{"formula": "Pb3SSeTe", "sg": "I4mm, #107", "xc": "DFT (PBEsol)", "ΔEf [eV per atom]": -0.45}
{"formula": "fcc La", "sg": "Fm-3m, #225", "measured": "a = 5.296 Å (β fcc, phase stable above 330 C), density = 6.17 g/cm³ (β (cubic))", "xc": "r2SCAN meta-GGA", "length of lattice vector a [Å]": 5.281, "ρ_calc [g/cm^3]": 6.264, "average distance from each atom to its closest neighbor [Å]": 3.734, "shortest interatomic distance [Å]": 3.734}
{"formula": "VMoH", "sg": "Cm, #8", "case": "(010) surface plane, 6.3 Å slab", "xc": "DFT (PBE)", "theoretical E_gap [eV]": 0.00}
{"formula": "hafnon (HfSiO4)", "case": "N_O center, 1/24 substitution", "xc": "DFT (PBE)", "length of lattice vector a [Å]": 6.659, "c [Å]": 6.028, "mean shortest interatomic distance from the doping site [Å]": 1.718, "relative change in mean atomic volume [%]": 0.635}
{"formula": "costibite CoSbS", "xc": "DFT (PBE)", "density of electronic states g(E) within roughly 0.4 eV on either side of the Fermi level [states/eV per atom]": 0.249}
{"formula": "PbSi4CGe4", "sg": "Imm2", "xc": "DFT (PBE)", "remark": "doubtful", "density of electronic states g(E) within roughly 0.4 eV on either side of the Fermi level [states/eV per atom]": 0.154}
{"formula": "Zr2Rh", "sg": "I4/mcm, #140", "xc": "DFT-LDA", "density of electronic states g(E) within roughly 0.4 eV on either side of the Fermi level [states/eV per atom]": 1.255}
{"formula": "KAg3Se2", "sg": "C2/m, #12", "case": "(110) surface plane, 12.7 Å slab", "measured": "bulk KAg3Se2 (C2/m): band gap = 1.0 eV (powder, UV-vis spectroscopy)", "xc": "SCAN", "theoretical E_gap [eV]": 1.77}
{"formula": "IrPtGeSi", "sg": "P21/m", "case": "(010) surface, 7.3 Å film", "xc": "DFT (PBE)", "WF [eV]": 4.75}
{"formula": "HfZrS4", "sg": "P-3m1, #164", "case": "As_S center (site 2 of 4), 1/24 substitution", "xc": "PBE+D3(BJ)", "remark": "doubtful", "total spin magnetic moment of the cell [μB]": 0.121, "maximum local spin moment [μB]": 0.024}
{"formula": "HfTiO4", "sg": "Pc, #7", "case": "(010) surface plane, 4.7 Å slab", "xc": "vdW-DF-cx", "theoretical smallest direct gap [eV]": 3.886}
{"formula": "FeMoSi2", "case": "slab model of the (001) surface, thickness: approx. 9 Å, indexing: ordered cell, substitution: Ta for outermost Mo", "xc": "DFT (PBEsol)", "density of electronic states g(E) within roughly 0.2 eV on either side of the Fermi level [states/eV per atom]": 0.710, "spin polarization near the Fermi level [%]": -24.76, "maximum local spin moment [μB]": 0.901}
{"formula": "PtPdAuIn", "sg": "Pmm2, #25", "case": "(110) surface plane, 9.5 Å slab", "xc": "PET-MAD-S 1.6 (machine-learned potential)", "specific surface energy [J m⁻²]": 1.07}
{"formula": "YInAl4N6", "sg": "Cm", "xc": "r2SCAN meta-GGA", "length of lattice vector a [Å]": 5.694, "unit-cell parameter b [Å]": 9.940, "c [Å]": 5.145, "ρ_calc [g/cm^3]": 4.513, "average distance from each atom to its closest neighbor [Å]": 1.939, "average distance from In to its 4 nearest neighbors [Å]": 2.195}
{"formula": "CaCd2C3N6", "sg": "C2/m, #12", "case": "(010) surface plane, 5.3 Å slab", "xc": "DFT-LDA", "valence band maximum below the vacuum level [eV]": 5.50}
{"formula": "Be3CS", "sg": "P3m1, #156", "case": "neutral Va_Be center (6-fold site), (0001) biaxial strain ε = -1.2% (indexed on the ordered crystal's axes), 35 atoms per cell, elemental reference states", "xc": "revPBE+D3(BJ)", "remark": "doubtful: it includes the strain energy of another functional's geometry", "E_f [eV]": 2.24}
{"formula": "SnGeSe2", "sg": "Cmc2_1, #36", "case": "(110) surface plane, 8.3 Å slab", "xc": "HSE06@PBE", "theoretical smallest direct gap [eV]": 1.307}
{"formula": "MoTaSTe3", "sg": "P3m1, #156", "case": "Bi_Te center (site 3 of 3), doped with 8.33% bismuth", "xc": "PBE+D3(BJ)", "remark": "doubtful", "density of electronic states g(E) within roughly 0.4 eV on either side of the Fermi level [states/eV per atom]": 0.559}
{"formula": "FeAl2O4", "sg": "I4_1/amd, #141", "case": "Ag_Fe center, 1/4 substitution", "xc": "DFT (PBEsol)", "total spin magnetic moment of the cell [μB]": 4.012, "maximum local spin moment [μB]": 3.688}
{"formula": "Mg2Cd2S2TeSe", "sg": "Cmm2, #35", "xc": "DFT (PBEsol)", "volume per atom [A^3/atom]": 26.8}
{"formula": "Ag9In2Sn", "sg": "P2/m, #10", "xc": "r2SCAN meta-GGA", "density of electronic states g(E) within roughly 0.4 eV on either side of the Fermi level [states/eV per atom]": 0.281}
{"formula": "Mg2AsCl", "sg": "R3m", "case": "(11-20) surface, 4.4 Å film", "xc": "PET-MAD-S 1.6 (machine-learned potential)", "specific surface energy [J m⁻²]": 0.34}
{"formula": "HfZrNbN3", "sg": "C2, #5", "case": "Ta_Zr center, 1/5 substitution", "xc": "PET-MAD-S 1.6 (machine-learned potential)", "substitution energy [eV]": 1.65}
{"formula": "W2MoS4Se2", "sg": "Cm, #8", "case": "isolated sheet, number of layers: 2", "xc": "PBE+D3(BJ)", "remark": "doubtful", "E_vac − E_CBM [eV]": 4.43}
{"formula": "GeSi4C", "sg": "P3m1, #156", "xc": "rVV10", "density of electronic states g(E) within roughly 0.4 eV on either side of the Fermi level [states/eV per atom]": 0.121}
{"formula": "Al4Sb3As", "sg": "P-43m, #215", "xc": "GW (G0W0 from PBE)", "theoretical E_gap [eV]": 1.40}
{"formula": "GaBAsSb", "sg": "R3m, #160", "case": "(11-20) surface plane, 7.7 Å slab", "xc": "DFT (PBEsol)", "E_vac − E_CBM [eV]": 4.35}
{"formula": "MgGeO3 ilmenite", "case": "(0001) surface plane, 4.6 Å slab", "measured": "bulk MgGeO3 (Pbca): optical gap = 5.68 eV (polycrystal, 295 K, diffuse reflectance)", "xc": "HSEsol", "theoretical smallest direct gap [eV]": 4.929}
{"formula": "B2TaNbO8", "sg": "I-4m2, #119", "xc": "GW (G0W0 from PBE)", "theoretical E_gap [eV]": 4.31}
{"formula": "Y2ScInN4", "sg": "R-3m, #166", "xc": "SevenNet-l3i5 (machine-learned potential)", "ΔEf [eV per atom]": -1.28}
{"formula": "HfTiSi2", "sg": "Pmn2_1, #31", "case": "Al_Si center (next to 3 Hf, 2 Si and 4 Ti), 1/16 substitution", "xc": "r2SCAN meta-GGA", "substitution energy [eV]": 0.74}
{"formula": "Sc2Pt3Si2", "sg": "Pbam, #55", "case": "(010) surface plane, 4.4 Å slab", "xc": "vdW-DF-cx", "remark": "doubtful: it includes the strain energy of another functional's geometry", "specific surface energy [J m⁻²]": 2.12}